{"formula": "rock-salt ZrN", "sg": "Fm-3m", "case": "+3% uniaxial strain along [111], other dimensions held", "xc": "rSCAN", "density of states within about 0.2 eV of the Fermi energy [states/eV per atom]": 0.324, "Fermi-surface average of v_F [10⁵ m/s]": 10.22}
{"formula": "B6Sb", "sg": "R-3m", "xc": "MACE-MPA-0 (machine-learned potential)", "average volume per atom [A^3/atom]": 11}
{"formula": "NaFeO2", "sg": "R-3m", "case": "spins alternating (10-11) planes", "xc": "DFT (LDA)", "average volume per atom [A^3/atom]": 9, "experiment": "NaFeO2 (Pna21): volume 13.60 Å³/atom (diffraction)"}
{"formula": "monoclinic Co2Ni3Cu2", "sg": "Cm, No. 8", "case": "+0.8% uniaxial strain along [001]", "xc": "PET-OMat-S (machine-learned potential)", "ΔE vs. the undeformed cell [meV atom⁻¹]": 0.319, "uniaxial stress σ (positive in tension) [GPa]": 1.176}
{"formula": "cubic K4SnS4", "sg": "P-43m, No. 215", "case": "+0.75% biaxial strain in the (001) plane", "xc": "DFT-PBE", "crystal density [g/cm^3]": 2.329, "average nearest-neighbor distance ⟨d_NN⟩ [Å]": 2.797, "minimum first-shell coordination distance d_min of Sn [Å]": 2.435, "maximum distance from Sn to its first-shell neighbors [Å]": 2.435, "ε_zz (z normal to the (001) plane) [%]": -0.485}
{"formula": "monoclinic Ge2BiSb3Te8", "sg": "Pm, No. 6", "case": "-1.6% biaxial strain in the (001) plane", "xc": "rev-vdW-DF2", "ΔE vs. the undeformed cell [meV atom⁻¹]": 3.855, "mean biaxial stress (tension positive) [GPa]": -1.178}
{"formula": "GaSc3N4", "sg": "Imma", "xc": "LDA (VWN)", "remark": "doubtful: it includes the strain energy of another functional's geometry", "relative energy vs. P4/mmm ordering [meV atom⁻¹]": 0.683}
{"formula": "TaNbC2", "sg": "Cm", "case": "-1.5% uniaxial strain along [100]", "xc": "DFT-PBE", "a-axis lattice constant [Å]": 10.35, "b lattice parameter [Å]": 3.188, "lattice constant c [Å]": 8.938, "crystal density [g/cm^3]": 11.07, "average nearest-neighbor distance ⟨d_NN⟩ [Å]": 2.225, "minimum first-shell coordination distance d_min of C [Å]": 2.219}
{"formula": "tetragonal SiSn", "sg": "I-4m2, No. 119", "xc": "optB88-vdW", "average volume per atom [A^3/atom]": 23}
{"formula": "cubic Mg2C", "sg": "Fm-3m, No. 225", "xc": "PBE0@PBE", "calculated smallest direct gap [eV]": 2.878}
{"formula": "tetragonal NaCa2Ta3O10", "sg": "P4/mmm, No. 123", "xc": "PW91", "effective mass of electrons [m0]": 0.43}
{"formula": "monoclinic PtCrO2", "sg": "C2/m, No. 12", "case": "+3% uniaxial strain along [001]", "xc": "SevenNet-l3i5 (machine-learned potential)", "remark": "doubtful", "ΔE vs. the undeformed cell [meV atom⁻¹]": 8.366, "uniaxial stress σ (positive in tension) [GPa]": 8.365}
{"formula": "monoclinic CrPdOSe", "sg": "Pm, No. 6", "xc": "DFT (LDA)", "density of states within about 0.4 eV of the Fermi energy [states/eV per atom]": 0.664, "maximum atom-resolved spin moment [μB]": 1.945}
{"formula": "monoclinic Sn3SiO8", "sg": "C2/m, No. 12", "xc": "DFT-PBE", "calculated smallest direct gap [eV]": 1.019}
{"formula": "rhombohedral ScZnInO4", "sg": "R3m, No. 160", "case": "+1.5% shear strain between [0001] and [1-100]", "xc": "DFT-PBE", "calculated smallest direct gap [eV]": 1.732}
{"formula": "monoclinic HfZrO4", "sg": "P21, No. 4", "case": "+1.2% biaxial strain in the (010) plane", "xc": "DFT-PBEsol", "ΔE vs. the undeformed cell [meV atom⁻¹]": 2.448, "mean biaxial stress (tension positive) [GPa]": 3.151}
{"formula": "L10 PtMn", "case": "+3% shear strain between [100] and [001]", "xc": "PET-OMat-S (machine-learned potential)", "ΔE vs. the undeformed cell [meV atom⁻¹]": 3.795, "shear stress component [GPa]": 2.686}
{"formula": "orthorhombic ZrHfN2", "sg": "Pmmn, No. 59", "case": "-2.25% uniaxial strain along [010], other dimensions held", "xc": "DFT (LDA)", "density of states within about 0.2 eV of the Fermi energy [states/eV per atom]": 0.247}
{"formula": "monoclinic Mo4S3Se4Te", "sg": "Pm, No. 6", "case": "+0.5% uniaxial strain along [010]", "xc": "HSE06@PBE", "calculated smallest direct gap [eV]": 1.575}
{"formula": "příbramite (CuSbSe2)", "sg": "Pnma, No. 62", "case": "-1.5% biaxial strain in the (001) plane", "xc": "MACE-MPA-0 (machine-learned potential)", "ΔE vs. the undeformed cell [meV atom⁻¹]": 2.332, "mean biaxial stress (tension positive) [GPa]": -1.020}
{"formula": "Ti2SiGeO8", "sg": "Imm2", "case": "-2% biaxial strain in the (001) plane", "xc": "DFT (r2SCAN)", "ΔE vs. the undeformed cell [meV atom⁻¹]": 10.67, "mean biaxial stress (tension positive) [GPa]": -8.847}
{"formula": "Ba2HgAl2O6", "sg": "R-3m", "xc": "DFT-PBEsol", "enthalpy of formation [eV per atom]": -2.2}
{"formula": "Ti3Cr3S", "sg": "Cm", "case": "+0.8% biaxial strain in the (010) plane", "xc": "PET-MAD-S 1.6 (machine-learned potential)", "ΔE vs. the undeformed cell [meV atom⁻¹]": 1.185, "mean biaxial stress (tension positive) [GPa]": 1.712}
{"formula": "orthorhombic Mn2FeNi9", "sg": "Cmmm, No. 65", "case": "-1% biaxial strain in the (001) plane", "xc": "MEAM (force field)", "average volume per atom [A^3/atom]": 11}